Simulation summary

Within r²SCAN, the ordered In₀.₂₅Ga₀.₇₅Sb₀.₇₅As₀.₂₅ (110) surface in #31 is found to have a surface formation energy of 0.46 J/m2.
Na2V2As2O in I4/mmm was studied in r²SCAN, where its bulk elastic modulus equals 66 GPa.
Measurements on Th2N2Te (U2N2Sb type, I4/mmm) find a density of 9.44 g/cm³ (X-ray density, X-ray diffraction). Th2N2Te in P42/nmc was studied in r²SCAN, where its crystallographic density Dx equals 7.98 g/cm^3, its E_hull (compound itself excluded from the hull) equals 133 meV/atom and its E_coh per atom equals 6.68 eV per atom.
Nd₂Rh₂Al in #64 was studied in r²SCAN, where its crystallographic density Dx equals 8.05 g/cm^3, its E_hull (compound itself excluded from the hull) equals 13 meV/atom and its DOS at EF equals 0.83 per eV per atom.
When Cd0.25Zn0.75O (alloy, P63mc) is measured, the band gap is 2.46 eV (film, near-band-edge luminescence). ordered Cd₀.₂₅Zn₀.₇₅O in #63 was studied in HSE06, where its calculated Eg (direct) equals 1.99 eV and its calculated electronic band gap Eg with SOC included equals 1.99 eV.
Bi₇InS₁₂ in #6 was studied in r2SCAN+rVV10, where its relative area of the most exposed facet family in the Wulff construction equals 38 % and its elongation of the equilibrium crystal habit equals 1.08.
Within r²SCAN, Sc2BiSb in R-3m is found to have a magnetization M of 0.00 μ_B/atom.
Within r2SCANh, TiGe23N32 in P-43m is found to have a magnetization M of 0.00 μ_B/atom.
Within r²SCAN, the neutral V_N defect in Mn₂TiN₃ in #123 (in the nitrogen-rich limit) is found to have a defect formation energy of 0.68 eV.
Within HSE06, Rb₆Cu₃Mn₂TaSe₄S₈ in #70 is found to have a calculated VBM–CBM gap of 0.80 eV.
MgAl₆SiAs₈ in #31 was studied in derived from HSE06, and from the study of doping limits (r2SCAN, against HSE06's band edges), where its energy span from the hole-doping limit to the electron-doping limit equals 0.58 eV.
Within HSEsol, Ba₁₆Al₇TiGeSb₇S₄₀ in #8 is found to have a heat of formation of -1.59 eV per atom.
KPb2BiSe4 in C2/m was studied in r2SCAN+rVV10, where its shear modulus equals 22 GPa and its Young's modulus of elasticity equals 55 GPa.
When ScCu (Pm-3m) is measured, the volume is 17.26 Å³/atom (diffraction). ScCu in Cmcm was studied in the RPA on the volume (on r2SCAN's orbitals), where its RPA equilibrium volume equals 17.56 Å³ per atom.
Mg₂Sn₃O₈ in #186 was studied in HSE06, where its volume per atom equals 12.1 Å³ per atom.
SiHSF in #6 was studied in r2SCAN+rVV10, where its volume per atom equals 16.9 Å³ per atom.
Within r²SCAN, ZnInAlSnN4 in Pc is found to have a crystallographic density Dx of 6.06 g/cm^3, an E_hull (compound itself excluded from the hull) of 7 meV/atom and an E_coh per atom of 4.21 eV per atom.
A neutral Cu vacancy in MgCuSn2SiAs5 in P1 was studied in r²SCAN, where its vacancy-induced change in total magnetic moment equals 0.00 Bohr magnetons.
Within PBEsol, Ba₈Ga₃ in #2 is found to have a heat of formation of -0.21 eV per atom.
SnGe₂ in #51 was studied in r²SCAN, where its shear modulus equals 38 GPa and its Young's modulus of elasticity equals 93 GPa.
LuSbBr₃ in #147 was studied in vdW-DF3-opt2, where its magnetization M equals 0.00 μ_B/atom.
Within r²SCAN, Ag31Cu(SO4)8Te8 in R3 is found to have a bulk elastic modulus of 45 GPa.
Within r²SCAN, Mn₆In₂B in #164 is found to have a magnetization M of 0.00 μ_B/atom.
Within r²SCAN, lead dioxide (PbO₂) in #62 is found to have a shear modulus of 41 GPa and a Young's modulus of elasticity of 110 GPa.